trigonal TaWSe3Te (P3m1, #156) (biaxially strained by -2.4% in the (0001) plane) was studied in rev-vdW-DF2, where its volume equals 21.6 A^3/atom.

Measurements on GeSe2 (amorphous) find a shear modulus of 11 GPa and a Young's modulus of 27.5 GPa. Within optB88-vdW, trigonal germanium diselenide (P-3m1, #164) is found to have a DOS near EF (about ±0.2 eV) of 0.324 states/eV per atom, an average Fermi velocity of 2.998 10⁵ m/s, a polycrystalline shear modulus in the Voigt-Reuss-Hill approximation of 14.48 GPa, a polycrystalline Young's modulus (Hill) of 37.65 GPa, an elastic modulus C11 of 90.82 GPa and an elastic modulus C12 of 31.41 GPa.

orthorhombic MoTa (Cmmm, #65) (biaxially strained by -0.8% in the (001) plane) was studied in DFT (PBE), where its volume equals 16.8 A^3/atom.

As measured, unstrained SnO2 (rutile, P42/mnm) has a highest zone-centre phonon of 779.2 cm⁻¹ (powder, Raman). cassiterite (tin dioxide) (uniaxial [001] strain of -3%) was studied in DFT-LDA (remark: without LO-TO splitting), where its highest-frequency Γ mode without LO–TO splitting equals 754 1/cm.

Measurements on CdGa2S4 (I-4) find a band gap of 3.44 eV. cadmium thiogallate (CdGa2S4) was studied in DFT (PBEsol), where its computed band-gap energy equals 2.16 eV.

Within DFT (PBEsol), cubic potassium tin iodide (remark: doubtful: the k-mesh, or the interpolation on it, may be too coarse) is found to have a lowest q = 0 optical phonon frequency ν_opt (minus sign if imaginary) of -56.95 1/cm.

Within DFT (PBEsol), CrB-type nickel monoboride is found to have a DOS near EF (about ±0.2 eV) of 0.282 states/eV per atom and an average Fermi velocity of 4.844 10⁵ m/s.

Within HSE06@PBE, SeSi3O8 (C2) is found to have a computed band-gap energy of 5.50 eV.

Experiment gives GaS (P63/mmc) a volume of 21.57 Å³/atom (diffraction). Within PBE+D3, hexagonal gallium(II) sulfide (P63mc, #186) is found to have a volume of 22.2 A^3/atom.

cubic Cu4NH (P-43m, #215) was studied in PBE+D3(BJ), where its volume equals 10.8 A^3/atom.

tetragonal NbMoN2 (P4/mmm, #123) (at the lattice parameters of HfNbN2) was studied in SCAN, where its DOS near EF (about ±0.2 eV) equals 0.547 states/eV per atom, its average Fermi velocity equals 5.585 10⁵ m/s, its spin polarisation of the electronic states near the Fermi level equals -7.36 % and its largest local magnetic moment (spin contribution) equals 1.125 μ_B.

Within SevenNet-l3i5 (machine-learned potential), tetragonal TaScBa2O6 (P4/mmm, #123) (remark: without LO-TO splitting) is found to have a highest-frequency Γ mode without LO–TO splitting of 716 1/cm.

Within CHGNet 0.3.0+D3(BJ) (machine-learned potential), ZrMoO5 (Pm) is found to have a volume of 13.9 A^3/atom.

Within r2SCAN meta-GGA, RbZn4As3 (P4/mmm) (+1.5% biaxial strain in the (001) plane) (remark: without LO-TO splitting) is found to have a highest-frequency Γ mode without LO–TO splitting of 224 1/cm.

hexagonal AlB5N6 (P-62m, #189) (uniaxial [1-100] strain of -1.5%) was studied in HSE06@PBE, where its computed band-gap energy equals 5.16 eV.

Within r2SCAN meta-GGA, trigonal ordered ScTe0.5Se0.5 (P3m1, #156) is found to have a DOS near EF (about ±0.4 eV) of 0.544 states/eV per atom.

A free-standing 2D crystal of bismuth chloride was studied in DFT (PBE), where its computed smallest direct gap equals 3.471 eV.

Within DFT (PBEsol), trigonal GaIn5P6 (P3m1, #156) (uniaxial [0001] strain of +1.5%) is found to have a direction-averaged hole mass mh (harmonic mean) of 0.115 m0, a total energy per atom referenced to zero strain of 1.928 meV per atom and a longitudinal stress in uniaxial tension (+) or compression (−) of 1.708 GPa.

Within DFT (PBE), orthorhombic Ni5Pt3CoFe3 (Pmm2, #25) (biaxially strained by -0.75% in the (001) plane) is found to have an a-axis lattice constant of 3.660 Å, a unit-cell parameter b of 3.667 Å, a unit cell dimension c of 11.08 Å, a crystal density of 12.35 g/cm³, a mean NN distance of 2.556 Å and a smallest first-neighbour distance of iron of 2.491 Å.

CaZnO2 (P3m1) (at 0.5 GPa) was studied in GLLB-SC, where its computed smallest direct gap equals 3.692 eV.

In experiments on Ta2O5 (phase not stated), the band gap is 4.0 eV. orthorhombic tantala (Cmmm, #65) (initial structure: P2/m) was studied in HSE06@PBE, where its computed band-gap energy equals 4.00 eV.

YScAl2O6 (P-3m1) (-2.4% biaxial strain in the (10-10) plane) was studied in HSE06 hybrid DFT, where its computed band-gap energy equals 5.76 eV.

B2 MnZn (Pm-3m) was studied in SCAN (remark: doubtful: the average over energy may be far from the value at the Fermi level itself, and can even change the other way), where its DOS near EF (about ±0.4 eV) equals 0.371 states/eV per atom.

Within PET-MAD-S 1.6 (machine-learned potential), monoclinic GaIn3Sc2N6 (Cm, #8) (biaxially strained by +2.4% in the (001) plane) is found to have a volume of 12.0 A^3/atom.

rhombohedral ordered Ge0.9Si0.1 (R3m, #160) was studied in DFT-LDA, where its volume equals 21.6 A^3/atom.

Within rev-vdW-DF2, tetragonal Cr2PbSiO6 (P4mm, #99) is found to have a DOS near EF (about ±0.2 eV) of 0.370 states/eV per atom, a spin polarisation of the electronic states near the Fermi level of 99.90 % and a largest local magnetic moment (spin contribution) of 2.189 μ_B.

Within DFT (PBE), monoclinic Ti2ZrPb3O9 (Pm, #6) (uniaxial [010] strain of -1.5%) (remark: doubtful) is found to have a conduction-band effective mass of 0.97 m0.

Within PET-OMat-S+D3(BJ) (machine-learned potential), trigonal ordered InSe0.125S0.875 (P3m1, #156) (at 0.5 gigapascals) is found to have a volume of 26.3 A^3/atom.

Within PBE+D3(BJ), monoclinic VHfSe4 (P2/m, #10) (biaxially strained by +1.5% in the (100) plane) is found to have a volume of 21.9 A^3/atom.

CuAu-ordered In0.5Ga0.5Sb was studied in r2SCAN meta-GGA, where its ΔEf equals -0.22 eV/atom.

Within DFT-LDA, Ag2VNbO6 (Fm-3m) is found to have a conduction-band effective mass of 0.27 m0.

monoclinic TaWGeSi3 (Cm, #8) was studied in PET-MAD-S 1.6 (machine-learned potential), where its volume equals 14.3 A^3/atom.